First-principles data

Compound, Space group, System, Theory, Result, experiment
BaIr2P2, #139, compare: structure, LDA, V0 (LDA) 19.03 A^3/atom; LDA-calculated formation enthalpy ΔHf at 0 K -0.920 eV/atom, volume 19.58 Å³/atom (diffraction)
BaBe2S3, #63, -, r2SCAN, E_form -1.61 eV/atom, -
CaPdSi, #198, -, r2SCAN, volumetric mass density 4.53 g cm⁻³; signed distance to the hull of all other phases (positive above) 44 meV atom⁻¹; cohesion energy 4.40 eV/atom; density of states at the Fermi level 0.22 per eV per atom, -
PtSnSe, P213, -, r2SCAN, E_form -0.63 eV/atom, -
RbCd4As3, #123, -, r²SCAN+rVV10, magnetic moment per atom 0.00 μB per atom, -
K2AuH3, #15, -, r2SCAN, calculated Kane energy at the minimum direct band gap 0.75 eV, -
BaMn2N2, #139, -, r2SCAN, E_form -0.67 eV/atom, -
ordered LiNiGe0.5Si0.5, #99, -, r2SCAN, V/N 14.8 A^3/atom, -
Be5Sb2Br4, #157, -, r²SCAN+rVV10, volumetric mass density 3.99 g cm⁻³; signed distance to the hull of all other phases (positive above) 203 meV atom⁻¹; cohesion energy 3.23 eV/atom, -
Mg2WMo2O8, Cmc21, -, r2SCAN, magnetic moment per atom 0.00 μB per atom, -
ordered RbIn0.5Al0.5As2, #84, -, r²SCAN+rVV10, magnetic moment per atom 0.00 μB per atom, -
CaLaCo4B4, #123, -, r2SCAN, V/N 12.8 A^3/atom, -
NaInBr2, #63, -, optB86b-vdW, magnetic moment per atom 0.00 μB per atom, -
LiSc(CN2)2, P2/m, -, r²SCAN+rVV10, E_form -0.87 eV/atom, -
BaSb2Po5, #123, -, r2SCAN, V/N 37.9 A^3/atom, -
La2Pt2I, #187, -, r²SCANh, E_form -1.29 eV/atom, -
Ti4NiH5, #119, element: H, "PBEsol, harmonic", "lowest Γ-point optical phonon frequency (PBEsol, negative if imaginary) 117 cm⁻¹; highest Γ-point phonon frequency without LO-TO splitting (PBEsol) 1414 cm⁻¹; PBEsol-calculated frequency of the lowest-lying cell-doubling phonon (negative for an unstable mode) -57 cm⁻¹; most negative phonon frequency (PBEsol, 0 if no imaginary modes) -57 cm⁻¹; highest phonon frequency calculated with PBEsol 1420 cm⁻¹", -
YCuAsI, #164, -, r2SCAN, magnetic moment per atom 0.00 μB per atom, -
EuCN2, #62, -, r2SCAN, absorption length at 30.4 nm (TDDFT) 19.5 nm; absorption length at 58.4 nm (TDDFT) 16.8 nm; reflectivity at 30.4 nm (TDDFT) 1.27 %; reflectivity at 58.4 nm (TDDFT) 1.9 %, -
Li2CuSi, #216, -, PBEsol with the coupling to phonons, linear specific heat coefficient 3.09 mJ/(mol K²), -
TiPtGa, P63/mmc, -, r²SCAN+rVV10, volumetric mass density 11.45 g cm⁻³; signed distance to the hull of all other phases (positive above) 12 meV atom⁻¹; cohesion energy 5.59 eV/atom; density of states at the Fermi level 0.43 per eV per atom, -
ZnPaSbO6, #149, -, HSE06 with spin-orbit coupling, HSE06 band gap including spin-orbit coupling 4.34 eV; HSE06 spin-splitting energy ΔE at the VBM 72 meV; spin splitting at the bottom of the conduction band with the HSE06 hybrid functional 74 meV; Rashba spin-orbit coupling parameter at the bottom of the conduction band in HSE06 0.36 eV Å; fraction of the CBM spin texture along a single axis (HSE06) 86 %; HSE06 overall share of conduction-band-edge spins along a single axis 70 %, -
(NO)(ClF2), #8, -, r²SCAN+rVV10, magnetic moment per atom 0.00 μB per atom, -
KLa4Ti3NbO15, #147, -, r2SCAN, magnetic moment per atom 0.00 μB per atom, -
SrAu2GeS4, I222, -, PBE, minimum directional electron effective mass 0.31 m₀; m*e along the heaviest axis 0.58 m₀; electron DOS mass 0.38 m₀; CB to CB+1 separation ΔE at the CBM k-point 1.69 eV; minimum interband spacing to the next-higher band over near-edge electron states 1.41 eV; mh* along the lightest direction 0.53 m₀, -
SnSbTe4, P-3m1, -, r²SCAN+rVV10, calculated band gap Eg 0.21 eV, -
KNaTeO3, #147, -, "an independent-particle absorption spectrum (r²SCAN, shifted to HSE06's gap)", high-frequency dielectric constant ε∞ in the independent-particle approximation 3.14; Abbe value 27.3; polarization anisotropy of the absorption onset 0.44 eV; calculated absorption onset offset E_onset − Eg 0.13 eV, -
NaLaRhH6, Pmmm, -, r²SCAN+rVV10, magnetic moment per atom 0.00 μB per atom, -
Na3AgS2, #72, -, DD-RSH-CAM with spin-orbit coupling, calculated band gap Eg 4.34 eV, -
ThIrSn, P-62m, -, r2SCAN, volumetric mass density 13.24 g cm⁻³; cohesion energy 6.41 eV/atom; density of states at the Fermi level 0.217 per eV per atom, -
TaBr2F2, #71, -, rev-vdW-DF2, calculated Eg^dir 2.01 eV, -
Cd2TeSe, P-4m2, -, r²SCAN+rVV10, magnetic moment per atom 0.00 μB per atom, -